Formula & Symmetry & Case & Method & Remark & Formation energy per atom [eV per atom] & experimental value \\
\hline
orthorhombic Al$_{2}$Ni$_{3}$Ru$_{2}$Si$_{3}$ & Amm2 & - & MACE-MPA-0 (machine-learned potential) & - & -0.57 & - \\
monazite-type BiPO4 & P21/c & - & DFT-HSE06 & - & -1.96 & formation enthalpy -1173 kJ/mol (monoclinic) \\
orthorhombic SrI$_{2}$ (strontium diiodide) & Pbca & - & DFT-HSE06 & - & -1.97 & formation enthalpy -562 kJ/mol (quoted from a thermochemical compilation) \\
trigonal Cu$_{4}$Ca$_{2}$SiGe & P-3m1 & - & PBEsol+D3 & doubtful: it includes the strain energy of another functional's geometry & -0.26 & - \\
orthorhombic SnPb$_{4}$S$_{4}$Se & Imm2 & - & DFT-PBEsol & - & -0.53 & - \\
VMoAs4 & Cm & - & r2SCAN+SOC & doubtful: it includes the strain energy of another functional's geometry & -0.36 & - \\
Hf3SnSe6Te2 & Cm & sheet, 1 layer & BEEF-vdW & doubtful: it includes the strain energy of another functional's geometry & -0.88 & - \\
tetragonal Ga$_{2}$CuPtSr & P4/nmm & - & DFT-HSE06 & doubtful: it includes the strain energy of another functional's geometry & -0.65 & - \\
orthorhombic MoTaS$_{4}$ & Pmma & - & PET-OMat-S (machine-learned potential) & doubtful: it includes the strain energy of another functional's geometry & -0.96 & - \\
monoclinic Ga$_{5}$In$_{3}$Se$_{4}$S$_{4}$ & Pm & two-dimensional crystal, 1L & PBEsol+D3 & doubtful: it includes the strain energy of another functional's geometry & -0.55 & - \\
cubic Ti$_{6}$CSb$_{2}$ & Fm-3m & - & DFT (LDA) & doubtful: it includes the strain energy of another functional's geometry & -0.55 & - \\
monoclinic TlGeF$_{2}$Br & P2$_{1}$/m & - & DFT (LDA) & doubtful: it includes the strain energy of another functional's geometry & -1.66 & - \\
rhombohedral barium bismuth oxide & - & - & DFT-HSE06 & - & -1.84 & - \\
Sr2As3P3 & Cm & - & MACE-MPA-0 (machine-learned potential) & - & -0.60 & - \\
cubic Ga$_{2}$Ni$_{6}$N & Fm-3m & - & MACE-MPA-0 (machine-learned potential) & - & -0.26 & - \\
Sr3YZn4 & P4/mmm & - & DFT-PBEsol & - & -0.19 & - \\